DFT results

Task: estimate the r²SCAN result for Sr₂PbSe₃ in P3̄m1.
Answer: electronic part of the relative permittivity at the r²SCAN level 6.40

Task: estimate the r²SCAN result for β-SrNH.
Answer: electronic part of the relative permittivity at the r²SCAN level 4.30

Task: estimate the r²SCAN result for Tl2Al2Sb2O7 in P-3m1.
Answer: electronic part of the relative permittivity at the r²SCAN level 3.70

Q: What does r²SCAN give for GaAs?
A: The electronic part of the relative permittivity at the r²SCAN level is 11.76.
In the lab, it shows an electronic permittivity of 11.1 (300 K).

Task: estimate the r²SCAN result for CuAuI₂ in I4̄2d.
Answer: electronic part of the relative permittivity at the r²SCAN level 7.33

Q: What does r²SCAN give for ThAg2P2 in P-3m1?
A: The electronic part of the relative permittivity at the r²SCAN level is 14.60.

Q: What does r²SCAN give for Al4As2O9 in Pbam?
A: The electronic part of the relative permittivity at the r²SCAN level is 3.36.

Q: What does r²SCAN give for Si₆B₂As₄O₂₁ in P3?
A: The electronic part of the relative permittivity at the r²SCAN level is 2.68.

Task: estimate the r²SCAN result for LiSbS₂ in Cmc2₁.
Answer: electronic part of the relative permittivity at the r²SCAN level 8.25

Q: What does r²SCAN give for rhombohedral CsGeBr3 in R3m?
A: The electronic part of the relative permittivity at the r²SCAN level is 5.17.

Q: What does r²SCAN give for LiAuTe in Cmcm?
A: The electronic part of the relative permittivity at the r²SCAN level is 6.43.

Q: What does r²SCAN give for cubic Na₃SbS₄?
A: The electronic part of the relative permittivity at the r²SCAN level is 4.37.

Q: What does r²SCAN give for kesterite-type Cu₂ZnSnS₄?
A: The electronic part of the relative permittivity at the r²SCAN level is 9.30.
In experiments on it, the electronic permittivity is 6.95 (Sellmeier extrapolation to infinite wavelength, spectroscopic ellipsometry).

Task: estimate the r²SCAN result for SiSeS in I2₁2₁2₁.
Answer: electronic part of the relative permittivity at the r²SCAN level 5.47

Task: estimate the r²SCAN result for SbAs in P6₃mc.
Answer: electronic part of the relative permittivity at the r²SCAN level 8.66
As measured, SbAs (alloy, R3m) has an electronic permittivity of 41.6 (Drude fit to room-temperature infrared reflectivity).

Q: What does r²SCAN give for RbNa₂Nb₃O₉ in P3c1?
A: The electronic part of the relative permittivity at the r²SCAN level is 4.88.

Q: What does r²SCAN give for CaTaO₂N in Pmc2₁?
A: The electronic part of the relative permittivity at the r²SCAN level is 6.09.

Task: estimate the r²SCAN result for ordered CuI₀.₅Br₀.₅ in I4̄2d.
Answer: electronic part of the relative permittivity at the r²SCAN level 5.43

Task: estimate the r²SCAN result for zircon-type LuVO₄.
Answer: electronic part of the relative permittivity at the r²SCAN level 4.14

Task: estimate the r²SCAN result for Ba(SCN)₂ in C2/c.
Answer: electronic part of the relative permittivity at the r²SCAN level 3.14

Task: estimate the r²SCAN result for Cs₂LiAlP₂ in Ibam.
Answer: electronic part of the relative permittivity at the r²SCAN level 5.95

Q: What does r²SCAN give for β-NaBH₄ in P4₂/nmc?
A: The electronic part of the relative permittivity at the r²SCAN level is 2.50.

Task: estimate the r²SCAN result for Na₂ThF₆ in P321.
Answer: electronic part of the relative permittivity at the r²SCAN level 2.29

Q: What does r²SCAN give for AgHg(CO3)F in P1?
A: The electronic part of the relative permittivity at the r²SCAN level is 3.81.